First-principles data

BLYP run on NbO6SnTa (Cm) finished: electron effective mass = 1.15 electron masses
HSE06+D3(BJ) run on CuAsO2 (P-1), sheet, 1 layer finished: calculated band gap = 3.07 eV
MACE-MPA-0 (machine-learned potential) run on F12Fe3MnSn2 (C2) finished: volume = 15.6 Å³ per atom
PET-MAD-S 1.6 (machine-learned potential) run on Cd8S5Te3 (Cm), neutral vacancy on the tellurium sublattice (site 3 of 3), relative to the pure elements, supercell of 32 atoms finished: formation energy = 2.28 eV
r²SCAN+D3(BJ)-ATM run on AcOBr (actinium oxybromide) (P4/nmm), (100) slab, d_slab = 8.5 Å finished: surface energy = 0.80 J/m²
DFT (r2SCAN) run on NiO6SrTe (P312), neutral interstitial hydrogen, 27-atom host supercell finished: net spin moment of the cell = 1 μB, largest spin moment on one atom = 0.850 μB
DFT-PBEsol run on Hg3S7Zn4 (I-4m2), neutral mercury-on-zinc antisite (site 2 of 2), relative to the pure elements, supercell of 28 atoms finished: formation energy = 1.31 eV
MS0 run on GeP, neutral P-on-Ge antisite in a sheet, 48-atom cell, P-rich (remark: doubtful: it includes the strain energy of another functional's geometry) finished: formation energy = 1.31 eV
DFT (LDA) run on Ag3Al2Ga(010) (Pmmn), d_slab = 8.7 Å (remark: doubtful: it includes the strain energy of another functional's geometry) finished: surface energy = 1.12 J/m²
hybrid DFT (HSE06) run on Co2Ir3W (C2/m) finished: magnetic moment = 0.66 μB per atom
DFT-PBEsol run on Cd4Te7Zn3 (Imm2) finished: calculated widest gap near the Fermi level = 0.799 eV, calculated gap between filled and empty levels = 0.799 eV
hybrid DFT (HSE06) run on Ca2Na3O6Ta (Fddd) finished: volume = 12.8 Å³ per atom; vs measured: volume = 12.81 Å³/atom (298 K, diffraction)
OFR2 run on CoGa2 (P21/m) finished: density of states within about 0.4 eV of the Fermi level = 0.412 states/eV per atom
hybrid DFT (HSE06) run on CdMgO6Sn2 (R3) finished: electron effective mass = 0.27 electron masses
hybrid DFT (HSE06) run on CaFe3O4 (Pm-3m) finished: largest spin moment on one atom = 3.650 μB
r²SCAN+rVV10 run on Rb2CrCl4 (rubidium tetrachlorochromate(II)) (I4/mmm), (100) slab, d_slab = 7.4 Å finished: electron affinity = 3.50 eV
hybrid DFT (HSE06) run on Co2NiRu3(11-20) (P3m1), d_slab = 7.9 Å finished: magnetic moment = 1.11 μB per atom
rev-vdW-DF2 run on F6PdRb2(111) (Fm-3m), d_slab = 19.8 Å (remark: doubtful: it includes the strain energy of another functional's geometry) finished: surface energy = 0.19 J/m²
v2-sregTM run on Al3CuIr2Ru2(11-20) (R-3m), d_slab = 10.5 Å finished: density of states within about 0.2 eV of the Fermi level = 0.876 states/eV per atom
DFT (LDA) run on Hf3S2Se3Te (Cm), nanosheet, 1 ML (remark: doubtful) finished: ionization energy = 5.23 eV
DFT (r2SCAN) run on CdHg4S2Se3 (Imm2), (010) surface, 8.5 Å film finished: surface energy = 0.23 J/m²
HISS run on Ba5Ca (P-62m) finished: bulk modulus = 8 GPa
r²SCAN+D3(BJ)-ATM+SOC run on Cu2Pt(10-10) (P-3m1), d_slab = 6.9 Å finished: surface energy = 2.14 J/m²
DFT-PBEsol run on HfV8W3 (P3m1) finished: volume = 14.3 Å³ per atom